| Formula | Symmetry | System | Theory | Remark | Result | experiment |
|---|---|---|---|---|---|---|
| Ag3 Rh1 Sr4 | No. 166 | - | PET-OMat-S (machine-learned potential) | - | second-order elastic constant C44 15.41 GPa; Hill-averaged Poisson ratio 0.302; speed of sound (longitudinal, polycrystalline) 3.116 km/s; transverse wave speed c_T in a polycrystalline solid 1.661 km/s; elastic-constant Debye temperature T_D 180.5 K | - |
| C10H6Br2AgI4N2 | No. 2 | at 1 GPa | MS1 | doubtful: the average over energy may be far from the value at the Fermi level itself, and can even change the other way | density of electronic states g(E) within roughly 0.4 eV on either side of the Fermi level 0.113 states/eV per atom | - |
| Ge7 Si5 | No. 6 | - | PET-MAD-S 1.6 (machine-learned potential) | - | bulk elastic modulus 74 GPa | - |
| Au2 In1 La1 O4 | No. 12 | - | PBEsol | - | cell volume per atom 16.9 Å^3/atom | - |
| Cu2 Si1 Te3 | No. 9 | - | r²SCAN | - | cell volume per atom 26.0 Å^3/atom | - |
| AsNS2Cl6 | Immm | - | r2SCAN+D3(BJ) | doubtful | direction-averaged hole mass m_h (harmonic mean) 1.294 m₀ | - |
| B1 C2 Sc2 W2 | No. 1 | - | SevenNet-0 (machine-learned potential) | - | bulk elastic modulus 133 GPa | - |
| Hg2 S1 Se3 Zn2 | No. 156 | on the lattice of Cd2Hg2SSe3 | MVS | - | theoretical min. direct gap 1.026 eV | - |
| Al5 S4 Si1 | No. 87 | at 12 GPa | HSE06 | - | theoretical bandgap energy 0.00 eV | - |
| Co1 In2 Ni1 Sn2 | No. 160 | +1.6% biaxial strain in the (11-20) plane | PBEsol | - | cell volume per atom 19.4 Å^3/atom | - |
| BeCd3S4 | I-42m | +2% uniaxial strain along [110] | r²SCAN | - | cell volume per atom 22.2 Å^3/atom | - |
| AgCu | P4/mmm | - | WC | - | formation energy from the elements 0.09 eV per atom | - |
| Pd1 Zn4 | No. 71 | on the lattice of PdCu4 | r²SCAN | - | elastic-constant Debye temperature T_D 341.3 K | - |
| spinel CoFe2O4 | No. 227 | - | r²SCAN | - | largest on-site spin moment 4.115 Bohr magnetons | - |
| Fe1 Mn4 Ta5 | No. 123 | at 16 GPa | r²SCAN | - | cell volume per atom 13.4 Å^3/atom | - |
| Ag12 In1 Sn2 | No. 87 | - | r²SCAN | - | length of lattice vector a 6.629 angstrom; unit-cell edge length c 12.55 angstrom; volumetric mass density 9.912 g/cm³; mean nearest-neighbour (NN) spacing 2.927 angstrom | - |
| Gd1 Pd1 Sn1 | No. 189 | - | HSE06 | - | density of electronic states g(E) within roughly 0.2 eV on either side of the Fermi level 0.269 states/eV per atom; spin polarization P close to the Fermi level 1.10 %; isotropic shear modulus μ (Hill approximation) 49.13 GPa; isotropic Young's modulus in the Voigt–Reuss–Hill (VRH) scheme 126.4 GPa; second-order elastic constant C11 162.1 GPa; second-order elastic constant C12 57.73 GPa | - |
| Ba3Ti2O7 | Imm2 | -3% biaxial strain in the (010) plane, other dimensions held | PBEsol | - | theoretical bandgap energy 1.98 eV | - |
| Cu2 Ga1 In1 S4 | No. 121 | at 6 GPa | TASK | - | direction-averaged hole mass m_h (harmonic mean) 0.472 m₀ | - |
| Co4 In1 Ni1 Se8 | No. 216 | - | vdW-DF2 | - | formation energy from the elements -0.28 eV per atom | - |
| Ge4 Ni3 Y2 Zn1 | No. 115 | at 12 GPa | LDA | - | density of electronic states g(E) within roughly 0.2 eV on either side of the Fermi level 0.334 states/eV per atom | - |
| Ag2 Si1 Te3 | No. 8 | +4.5% shear strain between [100] and [010] | r²SCAN | - | theoretical bandgap energy 0.00 eV | - |
| Ge5 N8 Si1 | No. 6 | +5.4% shear strain between [001] and [010] | M06-2X | - | theoretical bandgap energy 7.49 eV | - |
| Au1 P1 Sr1 | No. 187 | - | HSE06 | - | theoretical bandgap energy 0.00 eV | - |
| ZnRhF6 | R-3 | - | HSE06 | - | largest on-site spin moment 0.797 Bohr magnetons | - |
| Al1 In1 S2 | No. 8 | - | MACE-MPA-0 (machine-learned potential) | - | cell volume per atom 26.7 Å^3/atom | - |
| Ir1 Si1 Zr1 | No. 62 | - | PBEsol | - | density of electronic states g(E) within roughly 0.4 eV on either side of the Fermi level 0.531 states/eV per atom; isotropic shear modulus μ (Hill approximation) 119.2 GPa; isotropic Young's modulus in the Voigt–Reuss–Hill (VRH) scheme 302.6 GPa; Hill-averaged Poisson ratio 0.269; speed of sound (longitudinal, polycrystalline) 5.875 km/s; transverse wave speed c_T in a polycrystalline solid 3.302 km/s | - |
| V3Al | Cmcm | - | r²SCAN | - | cell volume per atom 13.7 Å^3/atom | - |
| Cu2 Ir1 Mo4 Rh1 | No. 123 | -1.5% biaxial strain in the (001) plane | r2SCAN+SOC | - | density of electronic states g(E) within roughly 0.2 eV on either side of the Fermi level 0.939 states/eV per atom | - |
| clinopyroxene MnGeO3 | - | spins ferromagnetic | r²SCAN | - | largest on-site spin moment 4.552 Bohr magnetons | MnGeO3 (C2/c): ordered moment 4.29 μB (for Mn, 4 K, neutron powder diffraction) |
| Ge4 Ir1 Ni4 Pd1 Si2 | No. 107 | +0.8% biaxial strain in the (100) plane | SOGGA | - | density of electronic states g(E) within roughly 0.4 eV on either side of the Fermi level 0.487 states/eV per atom | - |
| In5 P4 Sb1 | No. 119 | +1.5% uniaxial strain along [001], other dimensions held | PBE0 | - | theoretical min. direct gap 1.171 eV | - |